compound & symmetry & case & functional & calculated direct band gap [eV] & experimental value \\
\hline
monoclinic YAgS₂ & P2/m, no. 10 & - & DFT (PBEsol) & 1.957 & - \\
wolframite-type MgMoO₄ & - & (010) surface plane, 11.4 Å thick film & WC & 2.838 & MgMoO4 (C2/m): optical gap = 4.97 eV (the energy at which the edge's Urbach tails converge, from 100 to 500 K, by optical absorption, on a single crystal) \\
trigonal BiSF & P3m1, no. 156 & 2D slab, 2 ML & rev-vdW-DF2 & 1.304 & - \\
monoclinic CdHg₄ZnS₆ & Cm, no. 8 & (010) surface plane, 6.1 Å thick film & HISS & 2.501 & - \\
monoclinic Cu₂HgGeSTe₃ & Cm, no. 8 & (010) surface plane, 8.5 Å thick film & HSE06 hybrid DFT & 1.683 & - \\
trigonal La₂Pt₂SbP & P3m1, no. 156 & (11-20) surface plane, 6.6 Å thick film & HSE06 hybrid DFT & 0.477 & - \\
tetragonal CsTl₂NbTe₄ & I-42m, no. 121 & (100) surface plane, 20.5 Å thick film & HISS & 2.035 & - \\
orthorhombic LaYO3 & Pnma & (100) surface, 6.0 Å film & r2SCAN meta-GGA & 3.464 & - \\
orthorhombic KLiO & Cmce, no. 64 & (001) surface plane, 6.4 Å thick film & HSEsol & 3.047 & - \\
CaMgO₂ & - & slab cut parallel to the (010) plane, ≈9 Å thick, Mg → Zn substitution at the outermost Mg sites & HSE06 hybrid DFT & 4.220 & - \\
cubic Ra₂PbTeO₆ & Fm-3m, no. 225 & - & r2SCAN meta-GGA & 3.388 & - \\
tetragonal SnGe₂ & I4₁/amd, no. 141 & (001) surface plane, 18.0 Å layer with hydrogen surface passivation & DFT-LDA & 0.173 & - \\